First-principles data

- Ba2SrTi3O9 (P4mm), -1.6% biaxial strain in the (001) plane: GGA-PBE a-axis lattice constant 3.909 Å, lattice constant c 12.74 Å, density ρ 5.543 g/cm^3, mean distance to the closest neighbouring atom 2.062 Å, minimum distance from Sr to its nearest neighbors 2.657 Å, maximum first-shell bond length around strontium 2.988 Å
- KYZr2O6 (Amm2, No. 38): PBE0@PBE theoretical smallest valence-to-conduction band gap at the same k-point 6.829 eV
- Zr3MoN4 (Cmmm, No. 65), under 12 GPa pressure: GGA-PBEsol N(E) within ~0.2 eV of EF 0.308 states/eV per atom
- ScAlN2 (I41/amd): MACE-MPA-0 (machine-learned potential) E_f -1.49 eV atom⁻¹
- CoPt (Imm2): rSCAN magnetization M 1.16 μB per atom; vs expt.: CoPt (P4/mmm): saturation moment per atom = 1.2 μB (magnetization)
- AuIn4 (Ccce), -1% biaxial strain in the (010) plane: GGA-PBEsol N(E) within ~0.2 eV of EF 0.379 states/eV per atom, ⟨σ∥⟩ (tension positive) -0.727 GPa
- BaPbSn2F8, 2D sheet, biaxially strained in plane by -1.5%: GGA-PBE ionization potential (IP) 6.03 eV
- BiMn2SbO6 (R3, No. 146): GGA-PBEsol E_f -1.49 eV atom⁻¹
- Mg4SnSiO8 (P3m1, No. 156): GGA-PBEsol G_Hill 40.16 GPa, Hill Young's modulus EH 107.3 GPa, C11 149.8 GPa, C12 78.98 GPa, C13 62.46 GPa
- CdCuW2O8 (P2): SevenNet-l3i5 (machine-learned potential) lowest zone-center optical phonon frequency (negative if imaginary) 65.40 1/cm
- Sr2Cu2SiGe (Pmm2, No. 25): PET-OMat-S (machine-learned potential) lowest zone-center optical phonon frequency (negative if imaginary) 86.84 1/cm
- Mg3Lu (Pm-3m, No. 221): PW91 N(E) within ~0.2 eV of EF 0.781 states/eV per atom, mean Fermi velocity ⟨vF⟩ 5.412 10⁵ m/s